| compound | symmetry | method | net magnetization [μ_B/atom] | experimental value |
|---|---|---|---|---|
| NaBC2O6 | I-42d, no. 122 | r2SCAN | 0.00 | - |
| Bi2TaLa3As3 | P63/mcm, no. 193 | r2SCAN | 0.00 | - |
| BeFe2Si2 | I4mm, no. 107 | r2SCAN | 0.00 | - |
| copper(II) metasilicate | C2/c, no. 15 | rev-vdW-DF2 | 0.00 | - |
| Be4Pt4Y | P4/nmm, no. 129 | PBEsol | 0.00 | - |
| strontium monouranate | R-3m, no. 166 | PBE | 0.00 | - |
| lithium yttrium fluoride | I41/a, no. 88 | r2SCAN | 0.00 | - |
| Cs2PoF6 | Cmcm, no. 63 | HSE06 | 0.00 | - |
| Ca3Ni7B2 | R-3m | PBE | 0.00 | - |
| ilmenite-type sodium manganese trichloride | - | r2SCAN+rVV10 | 0.00 | - |
| dilithium cuprate | Immm, no. 71 | PBE | 0.00 | saturation moment per atom 0.198 μB (single crystal, in a saturating field, 1.45 K, pulsed-field magnetization to 60 T) |
| 2H-tungsten sulfide selenide | P63mc, no. 186 | r2SCAN+D4 | 0.00 | - |